| compound | space group | case | functional | remark | result | experiment |
|---|---|---|---|---|---|---|
| griceite (lithium fluoride) | - | V_F^0 center, 32-atom simulation cell | PBE | - | calculated maximum bandgap in the neighbourhood of the Fermi energy 5.891 eV; calculated electronic gap between occupied and empty levels 1.518 eV | undoped LiF (Fm-3m): band gap = 14.0 eV (approximate value) |
| BaMnAu2 | No. 123 | (110) surface plane, 7.3 Å slab | MACE-MPA-0 (machine-learned potential) | - | γ_surf 0.24 J m⁻² | - |
| BiSbSe3 | No. 160 | - | PBE+D3 | doubtful: it includes the strain energy of another functional's geometry | enthalpy of formation -0.32 eV per atom | - |
| MnBi2P2I2 | R-3m | - | LDA | - | net magnetization 0.69 μB per atom | - |
| SnPbSSe | - | sheet | HSE06 | - | calculated band-gap energy 1.52 eV | - |
| Cs2PtH3F3 | No. 42 | (110) surface plane, 6.2 Å slab | PBEsol | - | E_vac − E_CBM 2.74 eV | - |
| Ga3AlAs2Bi2 | No. 156 | Ga_Al^0 center, 32-atom simulation cell | LDA | - | calculated electronic gap between occupied and empty levels 0.000 eV | - |
| zinc metatitanate | No. 12 | - | MACE-MPA-0+D3(BJ) (machine-learned potential) | - | bulk modulus B_0 123 GPa | - |
| Ti2CN | R-3m | (10-10) surface, 4.4 Å film | PBE | - | γ_surf 3.71 J m⁻² | - |
| PbRuO4 | P-421m | - | MACE-MPA-0 (machine-learned potential) | - | lowest zone-center optical phonon frequency (negative if imaginary) 32.86 cm⁻¹ | - |
| SrLaBi | No. 139 | (100) surface plane, 7.3 Å slab | PBE | - | γ_surf 0.63 J m⁻² | - |
| MnCoPdNi | No. 25 | (110) surface plane, 4.2 Å slab | PBE | - | net magnetization 1.67 μB per atom | - |
| CoNiGeSi | P21 | - | PBE | doubtful: it includes the strain energy of another functional's geometry | enthalpy of formation -0.32 eV per atom | - |
| InAl2As3 | No. 119 | (100) surface plane, 6.1 Å slab | LDA | - | γ_surf 0.85 J m⁻² | - |
| Ruddlesden-Popper Sr2MnO4 | - | (001) surface plane, 18.8 Å slab | r2SCAN | not the ground state | ionization potential 3.83 eV | - |
| ScInAlN3 | No. 44 | (010) surface plane, 4.5 Å slab | MACE-MPA-0 (machine-learned potential) | - | γ_surf 0.81 J m⁻² | - |
| InGaTe2 | No. 166 | (11-20) surface plane, 8.5 Å slab | vdW-DF-cx | - | γ_surf 0.38 J m⁻² | - |
| B1 caesium fluoride | - | K_Cs center, 1/16 substitution | r2SCAN | - | energy of substitution 0.07 eV | - |
| CuAl2-type chromium diantimonide | - | - | AM05 | - | mean density of states in a window of roughly ±0.4 eV centred on E_F 0.665 states/eV per atom; spin polarization P close to the Fermi level 19.49 %; maximum atom-resolved spin moment 2.121 μ_B | CrSb2 (Pnnm): ordered moment = 1.94 μB (for Cr, by neutron diffraction) |
| ZrMoN2 | No. 187 | (11-20) surface plane, 8.8 Å slab | LDA | - | workfunction 4.06 eV | - |
| MoW3O8 | No. 187 | - | PET-OMAD-S+D3(BJ) (machine-learned potential) | doubtful: the cell and its end members may not have kept one structure | WO2–MoO2 mixing energy (P63/mmc endmembers as reference) 0.183 meV atom⁻¹ | - |
| AlB3P4 | No. 215 | - | PBE | doubtful | static k value 10.2 | - |
| IrNiSi2 | No. 31 | (100) surface plane, 7.0 Å slab | PET-OMat-S (machine-learned potential) | - | γ_surf 1.84 J m⁻² | - |
| Bi4InSbTe9 | No. 8 | sheet, number of layers: 1 | vdW-DF-cx | doubtful | E_vac − E_CBM 4.57 eV | - |
| Cs3V2CrF12 | No. 38 | - | LDA | doubtful: it includes the strain energy of another functional's geometry | enthalpy of formation -3.01 eV per atom | - |
| Li4NI | R-3m | neutral H interstitial, 24-atom cell | PBEsol | doubtful: the moment doesn't fit the electron count, so bands are partly filled on this k-mesh | net magnetic moment of the simulation cell (spin only) 0.703 μ_B; maximum atom-resolved spin moment 0.015 μ_B | - |
| TiMoS4 | No. 187 | - | GFN1-xTB (tight binding) | doubtful: it relaxed to a cell whose proportions differ from the given one's by over 8% | mean density of states in a window of roughly ±0.4 eV centred on E_F 0.407 states/eV per atom | - |
| In2Ga4ScAlO12 | No. 1 | - | PBE | - | enthalpy of formation -2.03 eV per atom | - |
| W3Au | No. 225 | - | RPBE | - | mean density of states in a window of roughly ±0.4 eV centred on E_F 1.037 states/eV per atom | - |
| D03 TaW3 | - | (110) surface plane, 4.5 Å slab | PBEsol | - | workfunction 4.62 eV | - |
| β-cobalt monoaluminide | - | (110) surface plane, 10.0 Å slab | revPBE | doubtful: it includes the strain energy of another functional's geometry | γ_surf 1.99 J m⁻² | - |
| MgZnO2 | No. 160 | - | HSE06@PBE | - | calculated band-gap energy 3.46 eV | Mg0.5Zn0.5O (alloy): band gap = 4.5 eV (film, metastable solid solution) |